Simulation summary

Within HSE06@PBE, a sheet of Bi2Sb2S3Te3 is found to have a computed largest eigenvalue gap in the neighborhood of the Fermi level of 1.201 eV and a computed HOMO-LUMO gap of 1.201 eV.
Experimentally, SiO2 (phase not stated) has a band gap of 9.0 eV (300 K). silicon(IV) oxide (space group Pna2₁) was studied in HSE06@PBE, where its computed largest eigenvalue gap in the neighborhood of the Fermi level equals 7.428 eV and its computed HOMO-LUMO gap equals 7.428 eV.
Within hybrid DFT (HSE06), substitutional Mn on the Mg site (site 3 of 3) in ordered MgSe₀.₄Te₀.₆ (space group C2/m) (1-in-15 replacement) is found to have a computed largest eigenvalue gap in the neighborhood of the Fermi level of 1.096 eV, a computed HOMO-LUMO gap of 1.096 eV, a M_tot per cell of 5 μ_B and a highest spin magnetic moment among all atomic sites of 4.493 μ_B.
Experimentally, Si0.5Ge0.5 (alloy, amorphous) has an optical gap of 1.43 eV (film, hydrogenated a-Si,Ge:H, about 50 at.% Ge, magnetron sputtered, Tauc plot). Within DFT (PBE), substitutional Bi on the Ge site (next to 4 Si) in ordered Si₀.₅Ge₀.₅ (space group Pmm2) (1-in-16 replacement) is found to have a computed largest eigenvalue gap in the neighborhood of the Fermi level of 0.358 eV and a computed HOMO-LUMO gap of 0.000 eV.
Experiment gives Si (Fd-3m) a band gap of 1.1 eV (diamond cubic). Within MS2, diamond cubic Si (space group Fd-3m) is found to have a computed largest eigenvalue gap in the neighborhood of the Fermi level of 1.070 eV and a computed HOMO-LUMO gap of 1.070 eV.
When GeO2 (amorphous) is measured, the optical gap is 5.6 eV (absorption edge, fused glass). α-PbO2-type germanium(IV) oxide (space group Pbcn) was studied in DFT (PBEsol), where its computed largest eigenvalue gap in the neighborhood of the Fermi level equals 1.902 eV and its computed HOMO-LUMO gap equals 1.902 eV.
Within hybrid DFT (HSE06), half-Heusler ScPtSb (space group F4̄3m) is found to have a computed largest eigenvalue gap in the neighborhood of the Fermi level of 0.960 eV and a computed HOMO-LUMO gap of 0.960 eV.
Within GLLB-SC, ordered Cd₀.₅Zn₀.₅Te (space group P3m1) is found to have a computed largest eigenvalue gap in the neighborhood of the Fermi level of 1.486 eV and a computed HOMO-LUMO gap of 1.486 eV.
Within HSEsol, substitutional As on the C site (site 3 of 10) in TiSiC₂ (space group Cm) (1-in-20 replacement) (remark: doubtful) is found to have a computed largest eigenvalue gap in the neighborhood of the Fermi level of 0.628 eV.
SiCO4 (space group C2221) was studied in hybrid DFT (HSE06), where its computed largest eigenvalue gap in the neighborhood of the Fermi level equals 8.588 eV and its computed HOMO-LUMO gap equals 8.588 eV.
SnGe3Si2N8 (space group R3m) was studied in hybrid DFT (HSE06), where its computed largest eigenvalue gap in the neighborhood of the Fermi level equals 3.327 eV and its computed HOMO-LUMO gap equals 3.327 eV.
Experiment gives H2CdO2 (P-3m1) a band gap of 4.45 eV (nanostructure, 40 nm, optical absorption). Within DFT-LDA, substitutional Ag on the Cd site in H₂CdO₂ (space group P3̄m1) (x_Ag = 16.7%) (remark: doubtful) is found to have a computed largest eigenvalue gap in the neighborhood of the Fermi level of 0.584 eV.
Within r2SCAN+D3(BJ), a neutral Se monovacancy in ordered AlTe₀.₅Se₀.₅ (space group R3m) (calculated in a cell of 28 atoms) is found to have a computed largest eigenvalue gap in the neighborhood of the Fermi level of 0.826 eV and a computed HOMO-LUMO gap of 0.826 eV.
Within PBE0, substitutional Ga on the Ge site (6-fold site) in ordered SnGe₁.₅Si₀.₅N₄ (space group Cm) (1-in-6 replacement) (remark: doubtful: the moment doesn't fit the electron count, so bands are partly filled on this k-mesh) is found to have a computed largest eigenvalue gap in the neighborhood of the Fermi level of 1.698 eV, a computed HOMO-LUMO gap of 0.000 eV, a M_tot per cell of 0.750 μ_B and a highest spin magnetic moment among all atomic sites of 0.191 μ_B.
Substitutional Zn on the Al site (site 1 of 2) in GaAl₂Sb₃ (space group P3m1) (x_Zn = 12.5%) was studied in DFT (r2SCAN), where its computed largest eigenvalue gap in the neighborhood of the Fermi level equals 0.652 eV and its computed HOMO-LUMO gap equals 0.000 eV.
Al₃PAs₂ (space group P3m1) (+1.2% biaxial strain in the (0001) plane ({111} of the parent cubic lattice)) was studied in DFT (PBEsol), where its computed largest eigenvalue gap in the neighborhood of the Fermi level equals 1.290 eV and its computed HOMO-LUMO gap equals 1.290 eV.
Measurements on undoped InGaO3 (β-Ga2O3 type, C2/m) find a band gap of 3.3 eV (approximate). Substitutional Pb on the Ga site in InGaO₃ (space group R32) (1-in-8 replacement) was studied in DFT (PBEsol), where its computed largest eigenvalue gap in the neighborhood of the Fermi level equals 0.907 eV and its computed HOMO-LUMO gap equals 0.000 eV.
Within HSEsol, substitutional Ni on the Ti site (site 1 of 2) in BaSr₂Ti₃O₉ (space group P3̄m1) (x_Ni = 16.7%) (remark: doubtful) is found to have a computed largest eigenvalue gap in the neighborhood of the Fermi level of 2.021 eV.
Within HSE06@PBE, Mg₅ZnO₆ (space group C2/m) is found to have a computed largest eigenvalue gap in the neighborhood of the Fermi level of 5.332 eV and a computed HOMO-LUMO gap of 5.332 eV.
Within DFT (PBE), a neutral Bi-on-Se antisite defect in a sheet of Bi₂Te₂Se (calculated in a cell of 35 atoms) (remark: doubtful: the moment doesn't fit the electron count, so bands are partly filled on this k-mesh) is found to have a computed largest eigenvalue gap in the neighborhood of the Fermi level of 0.504 eV and a computed HOMO-LUMO gap of 0.000 eV.
Within PBE+U, substitutional Bi on the Ge site in ordered Sn₀.₅Ge₀.₅O₂ (space group Cmmm) (1-in-4 replacement) is found to have a computed largest eigenvalue gap in the neighborhood of the Fermi level of 0.486 eV and a computed HOMO-LUMO gap of 0.000 eV.
When AlP (zincblende, F-43m) is measured, the band gap is 2.45 eV (298 K, indirect). 2H-aluminum monophosphide was studied in hybrid DFT (HSE06), where its computed largest eigenvalue gap in the neighborhood of the Fermi level equals 2.776 eV and its computed HOMO-LUMO gap equals 2.776 eV.
Experimentally, MgZn2O3 (alloy, P63mc) has a band gap of 3.99 eV (film, optical transmission). Ag substituting for Zn (site 3 of 3) in MgZn2O3 (space group Pmm2) (12.5% Ag) was studied in hybrid DFT (HSE06), where its computed largest eigenvalue gap in the neighborhood of the Fermi level equals 1.889 eV, its computed HOMO-LUMO gap equals 0.000 eV, its M_tot per cell equals 0.999 μ_B and its highest spin magnetic moment among all atomic sites equals 0.283 μ_B.
Within DFT-LDA, Sr₂Pb₂O₃S (space group Fmm2) is found to have a computed largest eigenvalue gap in the neighborhood of the Fermi level of 0.593 eV and a computed HOMO-LUMO gap of 0.593 eV.
In3Al5Sb8 (space group Pm) was studied in DFT (PBEsol), where its computed largest eigenvalue gap in the neighborhood of the Fermi level equals 0.577 eV and its computed HOMO-LUMO gap equals 0.577 eV.
Within DFT (PBEsol), sulvanite copper niobium sulfide (space group P4̄3m) is found to have a computed largest eigenvalue gap in the neighborhood of the Fermi level of 1.654 eV and a computed HOMO-LUMO gap of 1.654 eV.
Within HSE06@PBE, a neutral N vacancy in a sheet of AlN (32-atom cell) is found to have a computed largest eigenvalue gap in the neighborhood of the Fermi level of 3.301 eV, a computed HOMO-LUMO gap of 0.697 eV, a M_tot per cell of 1 μ_B and a highest spin magnetic moment among all atomic sites of 0.038 μ_B.
Within DFT (PBE), substitutional Bi on the Ge site in GeSi₂N₄ (space group Cc) (1-in-4 replacement) (remark: doubtful) is found to have a computed largest eigenvalue gap in the neighborhood of the Fermi level of 1.400 eV.
Ga₂AlAs₃ (space group P3m1) was studied in hybrid DFT (HSE06), where its computed largest eigenvalue gap in the neighborhood of the Fermi level equals 1.388 eV and its computed HOMO-LUMO gap equals 1.388 eV.
Within DFT (PBEsol), substitutional In on the Si site in zinc silicon nitride (space group P3m1) (with 11.1% indium and -0.75% equibiaxial strain parallel to (0001) in the ordered crystal's frame) is found to have a computed largest eigenvalue gap in the neighborhood of the Fermi level of 0.858 eV and a computed HOMO-LUMO gap of 0.000 eV.
Experimentally, undoped Sc2O3 (cubic, Ia-3) has a band gap of 6.0 eV. A neutral O interstitial in Sc2O3 (space group R-3c) (40-atom cell) was studied in DFT (PBEsol), where its computed largest eigenvalue gap in the neighborhood of the Fermi level equals 3.847 eV and its computed HOMO-LUMO gap equals 3.847 eV.
Within optB88-vdW, substitutional O on the N site (next to 1 Al and 3 Ga) in ordered Ga₀.₅Al₀.₅N (space group P3m1) (doped with 25% oxygen and biaxially strained by +0.5% in the (0001) plane) is found to have a computed largest eigenvalue gap in the neighborhood of the Fermi level of 0.926 eV and a computed HOMO-LUMO gap of 0.000 eV.